Computed values

When TlCl (Pm-3m) (on the r2SCAN+rVV10 structure) is calculated with r²SCAN+rVV10 with independent particles and G0W0's gap, where absorption reaches 1 per μm, the calculated optical band gap is 3.65 eV. Experiment gives it a band gap of 3.2 eV (cubic).

We ran vdW-DF2 on the zinc manganese oxide ZnMn$_2$O$_4$ (I4$_1$/amd, No. 141) and found that its V/N is 11.7 A^3/atom. Measurements on ZnMn2O4 (I41/amd) find a volume of 10.80 Å³/atom (diffraction).

When L12 Pt$_3$Co is calculated with BEEF-vdW, the G$_{iso}$ is 84.6 GPa, the polycrystalline Young's modulus E is 223 GPa, the ν$_{iso}$ is 0.319, the elastic constant C$_{11}$ is 285 GPa, the elastic constant C$_{12}$ is 165 GPa and the elastic constant C$_{13}$ is 165 GPa. Experimentally, it has a C11 of 297 GPa (L12 ordered (Cu3Au type), single crystal, 300 K, inelastic neutron scattering).

When spinel Cr$_2$ZnO$_4$ is calculated with RPBE, the G$_{iso}$ is 65.9 GPa, the polycrystalline Young's modulus E is 174 GPa, the ν$_{iso}$ is 0.321, the elastic constant C$_{11}$ is 234 GPa, the elastic constant C$_{12}$ is 126 GPa and the elastic constant C$_{13}$ is 126 GPa.

We ran DFT-r2SCAN on the copper indium telluride CuInTe$_2$ (I-42d, No. 122) and found that its V/N is 30.3 A^3/atom. In experiments on it, the volume is 29.33 Å³/atom (diffraction).

We ran DFT-r2SCAN on galena (PbS) (Fm-3m) and found that its energy of cohesion is 3.54 eV per atom. Experiment gives PbS (Fm-3m) a cohesive energy of 570 kJ/mol (heats of formation).

When the barium cobalt fluoride BaCoF$_4$ (Cmc2$_1$, No. 36) is calculated with r²SCAN+rVV10, the spin moment at the Co site is 2.56 Bohr magnetons. Experiment gives BaCoF4 (Cmc21) an ordered moment of 3.4 μB (for Co, 4.7 K).

When Ruddlesden-Popper Sr2TiO4 (I4/mmm) is calculated with r²SCAN+D4 (remark: without LO-TO splitting), the highest optical phonon frequency at Γ is 568 cm^-1. In experiments on it, the highest zone-centre phonon is 578 cm⁻¹ (powder, Raman).

When cubic SnBaO$_3$ (Pm-3m, No. 221) (based on the r2SCAN crystal structure) is calculated with mTASK, the calculated band gap is 2.32 eV. As measured, it has a band gap of 3.0 eV (cubic perovskite, indirect, approximate).

We ran optB88-vdW on xenotime TbPO$_4$ and found that its G$_{iso}$ is 61.6 GPa, its polycrystalline Young's modulus E is 162 GPa, its ν$_{iso}$ is 0.318, its elastic constant C$_{11}$ is 280 GPa, its elastic constant C$_{12}$ is 29.8 GPa and its elastic constant C$_{13}$ is 97.3 GPa.

When ErPdBi (F-43m) is calculated with rVV10, the cell parameter a is 6.744 Å. When it is measured, a = 6.595 Å (300 K, powder X-ray diffraction).

When orthorhombic W$_3$Al$_2$O$_{12}$ is calculated with AM05, the V/N is 15.8 A^3/atom.

We ran BEEF-vdW on ε-FeSi and found that its V/N is 11.0 A^3/atom.

When YAG (Al$_5$Y$_3$O$_{12}$) (Ia-3d, No. 230) is calculated with BLYP, the total (electronic + ionic) dielectric constant is 12.9. In experiments on it, the static permittivity is 10.6 (garnet, single crystal, 289 K, at 20.2 GHz).

We ran revPBE on Ca4GdO(BO3)3 (Cm) and found that its bulk modulus B is 88 GPa.

We ran BEEF-vdW on the holmium manganese oxide HoMnO$_3$ (P6$_3$cm, No. 185) (remark: 4f moments left out) and found that its net spin moment is 0.27 μB per atom.

When NaYbP2S6 (P-1) is calculated with SCAN, the E$_{form}$ is -0.97 eV per atom.

When the rubidium zirconium fluoride Rb$_2$ZrF$_6$ (P-3m1, No. 164) is calculated with r²SCAN+D4, the E$_{form}$ is -3.70 eV per atom.

We ran r²SCAN0 on gamma-Sn$_3$N$_4$ and found that its bulk modulus B is 214 GPa. Measurements on it find a bulk modulus of 149 GPa (γ, spinel, equation of state).

We ran LC-ωPBE on spinel Fe$_2$ZnO$_4$ (Fd-3m, No. 227) (DFT+U geometry obtained with the r2SCAN functional) and found that its calculated E$_g$ (direct) is 8.13 eV. When Fe2ZnO4 (Fd-3m) is measured, the smallest direct gap is 2.3 eV (spinel, optical).

We ran DFT-PBE on the cerium silicide CeSi (Pnma, No. 62) and found that its V/N is 23.4 A^3/atom. Experiment gives it a volume of 24.42 Å³/atom (diffraction).

When the cadmium phosphide CdP$_4$ (P2$_1$/c, No. 14) is calculated with HSEsol, the cell parameter a is 5.233 Å, the lattice parameter b is 5.116 Å, the c-axis length is 7.577 Å and the crystallographic angle β is 99.11 °. In the lab, it shows a = 5.27, b = 5.19, c = 7.66 Å (X-ray diffraction, on the paper's own axes).

When InAlP2 (I-42d) is calculated with optB88-vdW, the calculated band gap is 1.64 eV. In experiments on Al0.5In0.5P (alloy, F-43m), the smallest direct gap is 2.69 eV (film, 5 K).

When the lithium nitride LiN$_3$ (C2/m, No. 12) is calculated with SCAN, the elastic constant C$_{33}$ is 156 GPa and the elastic constant C$_{66}$ is 22.2 GPa.

When Ba(IO3)2·H2O (C2/c) is calculated with optB88-vdW, the E$_{form}$ is -1.18 eV per atom. When it is measured, the formation enthalpy is -1322 kJ/mol for BaH2I2O7 (compiled standard thermodynamic table).

We ran optB86b-vdW on the potassium gallium tin selenide KGaSnSe$_4$ (I222, No. 23) and found that its cell parameter a is 6.476 Å, its lattice parameter b is 8.118 Å and its c-axis length is 8.131 Å.

When SnCdP$_2$ chalcopyrite is calculated with B3LYP, the cell parameter a is 6.022 Å and the c-axis length is 11.783 Å. Measurements on it find a = 5.9, c = 11.52 Å.

When β-GaS (P6$_3$/mmc, No. 194) (structure relaxed with r2SCAN+rVV10) is calculated with G0W0 and the Wannier-Mott model, for the lowest exciton, which may be dark or indirect (remark: estimated for the indirect exciton, with the direct one at 3.07 eV, and with the binding by the Wannier–Mott model), the calculated optical band gap is 2.70 eV. Experiment gives it a band gap of 2.5 eV.

When 1T-ZrS$_2$ is calculated with HSE06+D3 (remark: the highest polar mode's), the Γ-point TO mode frequency is 346 cm^-1.

When KBO$_2$ (R-3c, No. 167) is calculated with DFT-HSE06, the V/N is 14.6 A^3/atom. As measured, it has a volume of 14.37 Å³/atom (diffraction).

When Heusler AlVMn$_2$ is calculated with vdW-DF2, the net spin moment is 0.50 μB per atom. When it is measured, the saturation moment per atom is 0.5 μB (L2_1 Heusler).

We ran revPBE+D3 on CrB-type NiB and found that its V/N is 7.8 A^3/atom. Experiment gives it a volume of 8.02 Å³/atom (diffraction).